Computed values

When ThCH in C2/m is calculated with r2SCAN meta-GGA, the K0 is 104 GPa.
We ran GGA-PBE on EuIr4B4 in P4_2/n and found that its K0 is 224 GPa.
We ran r2SCAN+rVV10 on CuMgScS3 in R3m and found that its K0 is 84 GPa.
Experimentally, Li2S (Pnma) has a bulk modulus of 137 GPa (anti-PbCl2 type). When Li2S in Pnma is calculated with GGA-PBE, the K0 is 40 GPa.
When RbLaO2 in R-3m is calculated with r2SCAN meta-GGA, the K0 is 71 GPa.
We ran r2SCAN meta-GGA on LiBS2 in I-42d and found that its K0 is 74 GPa.
We ran r2SCAN meta-GGA on Gd2ZnSb4 in P-4m2 and found that its K0 is 63 GPa.
Experimentally, TlBiSe2 (R-3m) has a bulk modulus of 35.1 GPa (powder, equation of state under pressure). We ran r2SCAN+rVV10 on TlBiSe2 in R-3m and found that its K0 is 43 GPa.
When K2BaWO5 in Imm2 is calculated with r2SCAN meta-GGA, the K0 is 61 GPa.
When W2CoB2 in P4/mbm is calculated with r2SCAN meta-GGA, the K0 is 352 GPa.
When LiOsB in Pnma (no spin) is calculated with r2SCAN meta-GGA, the K0 is 178 GPa.
When La2Ni2Zn in Immm is calculated with r2SCAN meta-GGA, the K0 is 75 GPa.
When Y3Ir2Pt2Ga4 in Immm is calculated with GGA-PBE, the K0 is 119 GPa.
We ran r2SCAN+rVV10 on NaAuS in Cmme and found that its K0 is 34 GPa.
When CaSi2CN2 in Cc is calculated with r2SCAN meta-GGA, the K0 is 179 GPa.
We ran r2SCAN+rVV10 on Rb2NaGaBi2 in Ibam and found that its K0 is 18 GPa.